Simulation summary

compound  symmetry  case  method  V/N [Å3/atom]  experiment
tetragonal ZnAgNi₂  P4/mmm, tetragonal  -  vdW-DF3-opt2  12.7  -
HfZr2TiO8  P-42m  +1% biaxial strain in the (100) plane  GGA-PBEsol  10.8  -
monoclinic In₂HgCu₂Se₅  Cm, monoclinic  -  PET-OMAD-S (machine-learned potential)  25.0  -
tetragonal Ga₂Sr  I4₁/amd, tetragonal  -  vdW-DF2  28.1  -
rhombohedral Al₂NP  R3m, rhombohedral  pressurized to 7.5 GPa  PBEsol+D3(BJ)  13.8  -
InB4P4Sb  I-4  -  GGA-PBEsol  14.8  -
triclinic SnSi₃S₄Te₄  P1, triclinic  -  DFT-LDA  28.0  -
rhombohedral Ni₃Mg₂As  R-3m, rhombohedral  -  SevenNet-0 (machine-learned potential)  13.8  -
orthorhombic AlFe  Imma, orthorhombic  +1% isotropic strain within the (001) plane  r²SCAN+rVV10  12.8  unstrained AlFe (Pm-3m): volume 12.32 Å³/atom (diffraction)
K2GeBr4  C2/m  -0.5% biaxial strain in the (001) plane  DFT-LDA  29.0  -
orthorhombic CrB₄  Immm, orthorhombic  -  r²SCAN+rVV10  7.3  volume 7.48 Å³/atom (293 K, diffraction)
orthorhombic Mo₅Ta  Cmmm, orthorhombic  pressurized to 10 GPa  HSEsol  15.0  -